{"compound": "AsTaF8", "space_group": "Cmmm, #65", "system": "at a pressure of 1 GPa", "method": "PET-OMat-S+D3(BJ) (machine-learned potential)", "volume [Å³ per atom]": 14.2}
{"compound": "RuAlSc2O6", "space_group": "R3, #146", "method": "SevenNet-0 (machine-learned potential)", "volume [Å³ per atom]": 10.8}
{"compound": "HfSi2CGe2", "space_group": "P3m1, #156", "method": "PBE", "remark": "doubtful: the cells may differ in a second way, such as a distortion that only some of them made, so their differences needn't come from the stated change", "volume [Å³ per atom]": 16.8}
{"compound": "Pt3Fe", "space_group": "P4/mmm, #123", "system": "(001) biaxial strain, ε = +1.5%", "expt.": "unstrained Pt3Fe (Pm-3m): volume = 14.42 Å³/atom (diffraction)", "method": "CHGNet 0.3.0 (machine-learned potential)", "volume [Å³ per atom]": 14.8}
{"compound": "VHfCu2O4", "space_group": "P4/mmm, #123", "method": "PBEsol", "volume [Å³ per atom]": 10.0}
{"compound": "Co3Li4OF8", "space_group": "Cm, #8", "system": "(100) biaxial strain, ε = +1%", "method": "SevenNet-0 (machine-learned potential)", "volume [Å³ per atom]": 10.1}
{"compound": "Co3Ti3GeSi2", "space_group": "P-62m, #189", "system": "(0001) biaxial strain, ε = +1.6%", "method": "MACE-MPA-0 (machine-learned potential)", "volume [Å³ per atom]": 13.4}
{"compound": "WTi3Si3Ge", "space_group": "Pm", "system": "+1.2% biaxial strain in the (001) plane", "method": "r2SCAN", "volume [Å³ per atom]": 15.3}
{"compound": "NaTlCl2", "space_group": "P4/mmm, #123", "method": "PET-OMat-S (machine-learned potential)", "volume [Å³ per atom]": 25.6}
{"compound": "Mg4MnO5", "space_group": "I4/mmm", "system": "-1% biaxial strain in the (001) plane", "method": "rigid-ion Morse (force field)", "volume [Å³ per atom]": 9.7}
{"compound": "Al2YInN4", "space_group": "P-42m, #111", "method": "PET-OMAD-S (machine-learned potential)", "volume [Å³ per atom]": 13.3}
{"compound": "MoWS3Se", "space_group": "P3m1, #156", "system": "(0001) biaxial strain, ε = +2.4%", "method": "r2SCAN+D3(BJ)", "volume [Å³ per atom]": 19.2}
{"compound": "CoPtSi4", "space_group": "P4/mmm, #123", "method": "PBE", "volume [Å³ per atom]": 14.5}
{"compound": "h-BN", "space_group": "P63/mmc, #194", "system": "at a pressure of 2 GPa", "expt.": "BN (P63/mmc) at ambient pressure: volume = 9.04 Å³/atom (diffraction)", "method": "GFN1-xTB (tight binding)", "volume [Å³ per atom]": 8.3}
{"compound": "α-Si3N4", "space_group": "P31c, #159", "system": "(0001) biaxial strain, ε = +0.5%", "expt.": "unstrained Si3N4 (P31c): volume = 10.49 Å³/atom (diffraction)", "method": "GFN1-xTB (tight binding)", "volume [Å³ per atom]": 11.5}
{"compound": "Ge3SiO8", "space_group": "P2", "system": "+3% uniaxial strain along [100]", "method": "PBE", "volume [Å³ per atom]": 9.2}
{"compound": "Sn2Si3Ge5", "space_group": "Imm2", "system": "+1.5% uniaxial strain along [010]", "method": "LDA", "volume [Å³ per atom]": 23.2}
{"compound": "MgO", "space_group": "P42/mnm, #136", "system": "under uniaxial strain of +1% in the [001] direction", "expt.": "unstrained MgO (Fm-3m): volume = 9.35 Å³/atom (300 K, diffraction)", "method": "SevenNet-l3i5+D3(BJ) (machine-learned potential)", "volume [Å³ per atom]": 12.4}
{"compound": "Sn2S3Te", "space_group": "R-3m", "system": "-1% uniaxial strain along [11-20]", "method": "PET-OMAD-S (machine-learned potential)", "volume [Å³ per atom]": 25.0}
{"compound": "HfZrB2", "space_group": "P4/mmm", "method": "PBEsol", "volume [Å³ per atom]": 14.1}
{"compound": "3R-CaSi2", "expt.": "CaSi2 (P-3m1): volume = 22.25 Å³/atom (diffraction)", "method": "PBE", "volume [Å³ per atom]": 22.5}
{"compound": "MoNbO4", "space_group": "C2/m, #12", "system": "(010) biaxial strain, ε = +1.2%", "method": "PBEsol", "volume [Å³ per atom]": 11.4}
{"compound": "Ga2Al3Sb5", "space_group": "Imm2", "system": "-1.5% biaxial strain in the (100) plane", "method": "PBEsol", "volume [Å³ per atom]": 28.5}
{"compound": "rock-salt YSe", "space_group": "Fm-3m", "expt.": "volume = 23.19 Å³/atom (diffraction)", "method": "PET-MAD-S 1.6 (machine-learned potential)", "volume [Å³ per atom]": 23.9}
{"compound": "Ga4Hg11P4Cl16", "space_group": "C2/m, #12", "system": "under uniaxial strain of -1% in the [001] direction", "expt.": "unstrained Ga4Hg11P4Cl16 (C2/m): volume = 29.07 Å³/atom (293 K, diffraction)", "method": "LDA", "volume [Å³ per atom]": 27.4}
{"compound": "NbTaP2", "space_group": "P3m1, #156", "method": "PET-MAD-S 1.6 (machine-learned potential)", "volume [Å³ per atom]": 19.4}
{"compound": "BiLiO3", "space_group": "R-3c, #167", "system": "at a pressure of 2 GPa", "method": "PBEsol", "volume [Å³ per atom]": 11.8}
{"compound": "ScInN2", "space_group": "P4/nmm", "method": "r2SCAN", "volume [Å³ per atom]": 12.0}
{"compound": "Nb3TiN2", "space_group": "Imm2, #44", "method": "r2SCAN", "volume [Å³ per atom]": 13.3}
{"compound": "In2O", "space_group": "Pn-3m, #224", "method": "vdW-DF-C09", "volume [Å³ per atom]": 22.2}
{"compound": "FeSi2", "space_group": "Fm-3m, #225", "expt.": "FeSi2 (P4/mmm): volume = 12.88 Å³/atom (diffraction)", "method": "PET-OMat-S (machine-learned potential)", "volume [Å³ per atom]": 13.1}
{"compound": "zinc-blende HgTe", "expt.": "volume = 34.01 Å³/atom (diffraction)", "method": "rSCAN", "volume [Å³ per atom]": 35.7}